First-principles data

* Hf3GeC(010) surface (Cmcm): r2SCAN E_vac − E_F 4.83 eV
* Mg3ZnTe4 (P-43m), temperature: 300: HSE06 κ_ph at 300 K along the most thermally conductive direction, from the BTE at the HSE06 level 11.29 W/m-K, average lattice thermal conductivity without isotope scattering at 300 K from the Boltzmann transport equation using HSE06 11.73 W/m-K, four-phonon scattering fraction for heat-carrying phonons at 300 K (BTE, HSE06) 17.3 %, phonon mean-free-path at a normalised accumulated thermal conductivity of 0.5 at 300 K (Peierls–Boltzmann equation, HSE06) 196.1 nm, κ_L along a at 300 K (HSE06, BTE) 11.29 W/m-K, lattice thermal conductivity along the b axis at 300 K from the Boltzmann transport equation with HSE06 11.29 W/m-K
* CrTiTe4 (C2/m): r2SCAN ratio of the two largest principal plasma energies (smaller/larger) 0.86, integrated solar absorptance A_sol of an optically flat surface 57 %, visible light transmittance of a film 10 nm thick 41 %, −ε′/ε″ (633 nm) 0.00, R at 633 nm 42 %, reflectivity difference ΔR between polarisations at λ = 633 nm 14 points
* Hf3TiO8 (P-1): r2SCAN lattice contribution to the thermal conductivity along a at 300 K (Boltzmann transport, r2SCAN functional) 4.42 W/m-K, lattice thermal conductivity along the b axis at 300 K (BTE, r2SCAN) 4.44 W/m-K, lattice thermal conductivity along the c axis at 300 K (BTE, r2SCAN) 4.80 W/m-K, phonon mean-free-path at a normalised accumulated thermal conductivity of 0.5 at 300 K (Peierls–Boltzmann equation, r²SCAN) 21.7 nm, mean κ_lat at 300 K with no phonon–isotope scattering (r2SCAN phonon BTE) 4.55 W/m-K, four-phonon contribution to the total scattering rate of heat-carrying phonons at 300 K (BTE, r2SCAN) 9.5 %
* strontium metatantalate (SrTa2O6) (C2/c): DD-r2SCANH with spin-orbit coupling computed band gap 5.87 eV; vs experiment: SrTa2O6 (phase not stated): band gap = 4.4 eV (powder)
* La3BiO (Pm-3m): r2SCAN+rVV10 incompressibility 77 GPa
* Sn2GeSi (I-42d), temperature: 900: HSE06 HSE06 κ_ph(900 K) along the crystallographic c axis from the Peierls–Boltzmann equation 14.06 W/m-K
* Cu3SbS3 (P212121): r2SCAN+rVV10 V/N 18.6 Å^3/atom; vs experiment: Cu3SbS3 (I-43m): volume = 19.51 Å³/atom (diffraction)